Computed values

Within PBEsol, Zr3Ca4O10 in I4/mmm (remark: without LO-TO splitting) is found to have a highest phonon wavenumber at q = 0 (without LO–TO splitting) of 793 cm⁻¹.
Within PET-OMat-S (machine-learned potential), Cd2CoMn in P4/mmm (remark: without LO-TO splitting) is found to have a highest phonon wavenumber at q = 0 (without LO–TO splitting) of 215 cm⁻¹.
YGaIn2N4 in Amm2 was studied in PBEsol (remark: without LO-TO splitting), where its highest phonon wavenumber at q = 0 (without LO–TO splitting) equals 629 cm⁻¹.
Within PET-OMat-S (machine-learned potential), Cs2RuCl5Br in I4mm (remark: without LO-TO splitting) is found to have a highest phonon wavenumber at q = 0 (without LO–TO splitting) of 305 cm⁻¹.
Cu3Au2 in I4/mmm was studied in EAM (force field) (remark: without LO-TO splitting), where its highest phonon wavenumber at q = 0 (without LO–TO splitting) equals 199 cm⁻¹.
Within PET-MAD-S 1.6 (machine-learned potential), ordered Cd0.25Hg0.75S0.75Se0.25 in Amm2 (remark: without LO-TO splitting) is found to have a highest phonon wavenumber at q = 0 (without LO–TO splitting) of 275 cm⁻¹.
As measured, CuSrO2 (Cmcm) has a highest zone-centre phonon of 580 cm⁻¹ (single crystal, polarized far-infrared reflectivity fit). Within PBEsol, CuSrO2 in Cmmm (remark: without LO-TO splitting) is found to have a highest phonon wavenumber at q = 0 (without LO–TO splitting) of 529 cm⁻¹.
Within r²SCAN+D3(BJ), C9H5N in P-1 (at p = 1 GPa) (remark: without LO-TO splitting) is found to have a highest phonon wavenumber at q = 0 (without LO–TO splitting) of 3220 cm⁻¹.